DFT results

crystal & symmetry & system & method & remark & result & experimental value \\
\hline
In₂AlCo₆Hf₃ & Immm & - & r²SCAN & - & net moment 0.27 μB per atom & - \\
Al₄Pt₂Ru & R3̄m & uniaxial [0001] strain of -2% & v2-sregTM & - & density of states within about 0.2 eV of the Fermi level 0.277 states/eV per atom & - \\
InLaF₆ & Fm3̄m & - & PBEsol & - & bulk modulus 76 GPa & - \\
rhombohedral GaLaO₃ & - & uniaxial [0001] strain of -2% & DD-RSH-CAM & - & calculated band gap 6.57 eV & unstrained GaLaO3 (orthorhombic perovskite, Pnma): band gap 4.4 eV \\
delafossite InCuO₂ & R3̄m & +1.5% strain along [112̄0], no Poisson relaxation & PBEsol & without LO-TO splitting & top optical phonon 645 cm⁻¹ & unstrained InCuO2 (3-layer polytype, R-3m): highest zone-centre phonon 678 cm⁻¹ (powder, Raman) \\
PdTeO3 & P21/m & -1% biaxial strain in the (001) plane & r2SCAN+rVV10 & - & energy relative to the unstrained cell 0.504 meV/atom; mean in-plane stress, positive in tension -0.534 GPa & - \\
Ti2GaAl3 & R-3m & - & PBEsol & - & bulk modulus 119 GPa & - \\
AlCsSeS & Ama2 & uniaxial [001] strain of +0.5% & PBEsol & - & volume 35.1 Å³ per atom & - \\